Calculated properties

With LDA, we obtain for Bi1 Cl1 Cu1 P1 (P3m1, no. 156) an electron effective mass m* of 0.27 m_e.
Calculations on Au1 Rb1 (Pm3̄m, no. 221) with r2SCAN yield an atomic volume of 34.4 Å^3/atom. Experiment gives Au1 Rb1 (Pm-3m) a volume of 34.41 Å³/atom (293 K, diffraction).
Calculations on a free-standing 2D crystal of Re1 S2 Se2 Ta1 with PBEsol yield an electron affinity χ of 4.20 eV.
Calculations on Ga1 In2 P3 (Imm2, no. 44) with SCAN yield a computed band gap of 1.24 eV.
Calculations on B31 NiSi (at 2 GPa) with PBEsol yield an atomic volume of 11.7 Å^3/atom. As measured, NiSi (Pnma) at ambient pressure has a volume of 12.09 Å³/atom (diffraction).
Calculations on Cr1 Mo1 N2 (P4/mmm, no. 123) with PBE (remark: doubtful) yield a ρ of 7.582 g/cm3, an average nearest-neighbor distance ⟨dNN⟩ of 2.117 Å, a lattice parameter along the a axis of 3.017 Å, a unit cell dimension c of 4.234 Å and a mean distance d_avg of the 6 nearest atoms from the Mo site of 2.128 Å.
With PBEsol, we obtain for Ta2Si3Ge (Amm2) an atomic volume of 14.8 Å^3/atom.
Calculations on F6 Li1 Sb1 (R3̄, no. 148) with SevenNet-l3i5 (machine-learned potential) yield a lowest Γ-point phonon frequency excluding acoustic modes (imaginary reported as negative) of -108.0 cm-1.
Calculations on Hf1 O6 Si1 Sn1 (P2, no. 3) (+1% uniaxial strain along [010]) with PBEsol yield an energy relative to the unstrained structure of 0.244 meV atom⁻¹ and a uniaxial stress σ (positive in tension) of 0.392 GPa.
With Stillinger-Weber (force field), we obtain for Cd2 Se1 Te2 Zn1 (P3m1, no. 156) (-1.6% biaxial strain in the (10-10) plane) an energy relative to the unstrained structure of 4.088 meV atom⁻¹ and a mean in-plane stress σ∥ (positive = tensile) of -1.393 GPa.
With PBE, we obtain for Cs1 O1 Se1 Ti1 (Pmm2, no. 25) a formation energy of -1.53 eV/atom.
Calculations on CsRbFe4As4 (C2/m) (spins ferromagnetic) with PBEsol yield a lattice parameter along the a axis of 15.33 Å, a unit-cell parameter b of 3.703 Å, a unit cell dimension c of 7.403 Å, a ρ of 6.037 g/cm3, an average nearest-neighbor distance ⟨dNN⟩ of 2.546 Å and a β (conventional cell) of 103.9 °.
With PBE, we obtain for O6 Pb2 Sn1 Zr1 (P4/mmm, no. 123) a computed smallest direct gap of 2.443 eV.
Calculations on ordered PbI₀.₂₅Br₁.₇₅ (Cm, no. 8) with PET-OMAD-S (machine-learned potential) yield a lowest Γ-point phonon frequency excluding acoustic modes (imaginary reported as negative) of 16.43 cm-1.
Calculations on alpha-quartz GeO2 (P3221) with PBEsol (remark: without LO-TO splitting) yield a highest optical phonon frequency at Γ of 903 cm-1. In experiments on it, the highest zone-centre phonon is 960 cm⁻¹ (Raman).
Calculations on In2 S3 (Imm2, no. 44) with HSE06@PBE yield a computed smallest direct gap of 1.848 eV. As measured, In2 S3 (β, I41/amd) has a smallest direct gap of 2.0 eV (300 K, optical).
With r2SCAN, we obtain for Mo3 N6 Nb1 Ti2 (P3m1, no. 156) a density of states within about 0.4 eV of the Fermi energy of 0.499 states/eV per atom.
With PBE+D3(BJ), we obtain for ordered In₀.₅Ga₀.₅Se (R3m, no. 160) (-1% biaxial strain in the (0001) plane) (remark: without LO-TO splitting) a highest optical phonon frequency at Γ of 272 cm-1.
Calculations on NiPt (P2) (+0.8% uniaxial strain along [001]) with PBE yield a net magnetization of 0.51 μB/atom. In experiments on unstrained Ni0.5Pt0.5 (alloy, Fm-3m), the saturation moment per atom is 0.22 μB (average moment per atom).
Calculations on ordered Ge₀.₅Si₂.₅N₄ (I4̄, no. 82) with PBEsol (remark: doubtful) yield a hole effective mass mh* harmonically averaged over directions of 1.287 m_e.
With PBE, we obtain for PbMgS2 (R3m) a hole effective mass mh* harmonically averaged over directions of 1.491 m_e.
With PBEsol, we obtain for Pb2BiNbO6 (Pmm2) (at 2 GPa) a computed smallest direct gap of 1.224 eV.
With r2SCAN, we obtain for La2 Mg1 Ni2 (P4/mbm, no. 127) a density of states within about 0.2 eV of the Fermi energy of 0.733 states/eV per atom.
With PBEsol, we obtain for beta-Si3N4 (P63/m) (at 4 GPa, started as P63) an enthalpy difference with respect to the I4̄3d structure of -62.82 meV atom⁻¹.
With PBEsol, we obtain for Ge1 Ni1 Zr1 (F4̄3m, no. 216) (on the lattice of TiNiGe) a net magnetization of 0.00 μB/atom.
Calculations on cubic ZrO₂ (at 16 GPa) with PET-OMAD-S (machine-learned potential) yield a lowest Γ-point phonon frequency excluding acoustic modes (imaginary reported as negative) of 299.4 cm-1.
With revPBE+D3(BJ), we obtain for GaAlN2 (P3m1) (-3% biaxial strain in the (0001) plane) a computed band gap of 2.81 eV.
With PBE, we obtain for rock-salt LaP (+3% biaxial strain in the (001) plane, other dimensions held) (remark: doubtful) a density of states within about 0.2 eV of the Fermi energy of 0.063 states/eV per atom.
With PBE+D3(BJ), we obtain for Pd1 Pt3 Te4 (Cm, no. 8) (+2% biaxial strain in the (010) plane) a lattice parameter along the a axis of 13.47 Å, a unit-cell parameter b of 3.904 Å, a unit cell dimension c of 7.007 Å, a ρ of 11.00 g/cm3, an average nearest-neighbor distance ⟨dNN⟩ of 2.608 Å and a shortest Pd–neighbor distance in the first coordination shell of 2.619 Å.
With GFN1-xTB (tight binding), we obtain for B20 CoSi (P2₁3, no. 198) (-1.5% uniaxial strain along [110]) an atomic volume of 11.4 Å^3/atom.
Calculations on B2 TiCo with TPSS yield a net magnetization of 0.46 μB/atom.
With PBE, we obtain for inverse spinel Cd₂SnO₄ (Imma, no. 74) a formation energy of -1.31 eV/atom.